Simulation summary

When LaAlTa2O8 (C2) (+1% equibiaxial strain in (100)) is calculated with MACE-MPA-0 (machine-learned potential), the V/N is 13.8 Å^3/atom.
We ran r2SCAN meta-GGA on AlBSb2 (R3m) and found that its unit cell dimension a is 4.032 Å, its lattice parameter c is 20.31 Å, its crystallographic density Dx is 4.902 g/cm³, its average nearest-neighbor distance is 2.398 Å, its shortest B–neighbor distance in the first coordination shell is 2.295 Å and its maximum first-shell bond length around boron is 2.434 Å.
When CsCl-type MnZn (-3.6% equibiaxial strain in (001)) is calculated with GGA-PBE, the V/N is 13.9 Å^3/atom. As measured, unstrained MnZn (Pm-3m) has a volume of 14.47 Å³/atom (diffraction).
When antiperovskite Cr3GaN (Pm-3m) (-2.4% equibiaxial strain in (001)) is calculated with r2SCAN meta-GGA, the calculated electronic band gap is 0.00 eV.
We ran RPBE on CuAu-ordered Ga2SbAs (P-4m2) (-0.8% biaxial strain in the (110) plane) and found that its calculated electronic band gap is 0.00 eV. When unstrained GaAs0.5Sb0.5 (alloy, F-43m) is measured, the band gap is 0.81 eV.
We ran GGA-PBEsol on HfSn3O8 (P2) and found that its electron band mass is 0.27 m₀.
When K4Mn2O5 (P2_1/c) is calculated with r2SCAN meta-GGA, the net spin moment is 0.73 μ_B/atom.
When Ag2InGaTe4 (Fmm2) (+3.6% uniaxial strain along [010]) is calculated with PBEsol+D3(BJ), the calculated electronic band gap is 0.00 eV. Experiment gives AgGa0.5In0.5Te2 (alloy, I-42d) a band gap of 1.12 eV (film, 295 K, optical absorption edge).
We ran GGA-PBEsol on CoPdCu (P-3m1) (+0.75% equibiaxial strain in (0001)) (remark: doubtful) and found that its out-of-plane strain normal to (0001) is -0.560 %.
We ran revPBE on Ag2TaNbO6 (R3) (remark: doubtful: it includes the strain energy of another functional's geometry) and found that its formation energy per atom is -1.75 eV atom⁻¹.
When Fe2Ni (I4/mmm) (+0.8% equibiaxial strain in (001)) is calculated with GGA-PBE, the out-of-plane strain normal to (001) is -0.714 %.
When WMoSSe3 (P3m1) (-0.75% equibiaxial strain in (0001)) is calculated with GFN1-xTB (tight binding), the electron band mass is 0.77 m₀.